Calculations on As substituting for Se in Ga2Se2Te in I41md (1 in 12) with DFT (r2SCAN) yield a calculated width of the largest electronic gap close to E_F of 1.673 eV and a calculated HOMO-LUMO gap of 0.000 eV. With DFT (LDA), we obtain for a neutral Te vacancy (site 4 of 6) in Cd6 Hg1 Se1 Te6 in R3m, No. 160 (42-atom cell) a calculated width of the largest electronic gap close to E_F of 0.350 eV and a calculated HOMO-LUMO gap of 0.350 eV. Measurements on undoped Ga0.25Al0.75As (alloy, F-43m) find a band gap of 2.0 eV (300 K, indirect, Schottky barrier photoresponse). With DFT (r2SCAN), we obtain for Ge at the Ga position (site 1 of 2) in Al3 As4 Ga1 in Cm, No. 8 (1 in 4) (remark: doubtful: the moment doesn't fit the electron count, so bands are partly filled on this k-mesh) a calculated width of the largest electronic gap close to E_F of 0.790 eV and a calculated HOMO-LUMO gap of 0.000 eV. Calculations on Pd1 S4 U2 in Fdd2, No. 43 with hybrid DFT (HSE06) yield a calculated width of the largest electronic gap close to E_F of 0.796 eV, a calculated HOMO-LUMO gap of 0.796 eV and a largest on-site spin moment of 1.860 μB. With GW (G₀W₀@r2SCAN), we obtain for Ge at the As position in As1 F1 O1 in P21/c, No. 14 (1 in 8) (remark: doubtful) a calculated width of the largest electronic gap close to E_F of 3.542 eV. Experimentally, KLaS2 (R-3m) has a band gap of 3.82 eV (doped, band edge in photoluminescence excitation). With DFT-PBEsol, we obtain for Bi substituting for La in KLaS2 in R-3m (1 in 7) a calculated width of the largest electronic gap close to E_F of 2.631 eV and a calculated HOMO-LUMO gap of 2.631 eV. In the lab, Nb2O5 (phase not stated) shows a band gap of 3.41 eV. With hybrid DFT (HSE06), we obtain for B-Nb2O5 a calculated width of the largest electronic gap close to E_F of 4.111 eV and a calculated HOMO-LUMO gap of 4.111 eV. Calculations on As3 Ga4 In1 P2 in I-4m2, No. 119 with hybrid DFT (HSE06) yield a calculated width of the largest electronic gap close to E_F of 1.474 eV and a calculated HOMO-LUMO gap of 1.474 eV. Experiment gives Al1 Ga2 N3 (alloy, P63mc) a band gap of 4.09 eV (film, photoluminescence peak). With hybrid DFT (HSE06), we obtain for Al1 Ga2 N3 in P-4m2, No. 115 a calculated width of the largest electronic gap close to E_F of 3.705 eV and a calculated HOMO-LUMO gap of 3.705 eV. Calculations on a neutral O vacancy (site 3 of 3) in O3 P1 Tl1 in P21/c, No. 14 (40-atom cell) with DFT-PBEsol yield a calculated width of the largest electronic gap close to E_F of 3.626 eV and a calculated HOMO-LUMO gap of 3.626 eV. Calculations on Ba4 N1 O5 Sr2 in C2, No. 5 (close pair) with B3LYP (remark: doubtful: the run may have ended in a false, metastable or unconverged electronic or spin state) yield a calculated width of the largest electronic gap close to E_F of 0.617 eV and a calculated HOMO-LUMO gap of 0.617 eV. With hybrid DFT (HSE06), we obtain for Cs substituting for Rb (site 3 of 3) in Rb3KZn2Sn2 in Pm (1 in 12) a calculated width of the largest electronic gap close to E_F of 0.793 eV and a calculated HOMO-LUMO gap of 0.793 eV.